{"formula": "YGa6 intermetallic", "sg": "P4/nbm, tetragonal", "experiment": "volume = 19.07 Å³/atom (diffraction)", "xc": "r²SCAN", "average volume per atom [Å^3/atom]": 18.9}
{"formula": "strontium mercury silicide (SrHgSi)", "sg": "P63/mmc, hexagonal", "xc": "r2SCAN+rVV10", "bulk elastic modulus [GPa]": 54}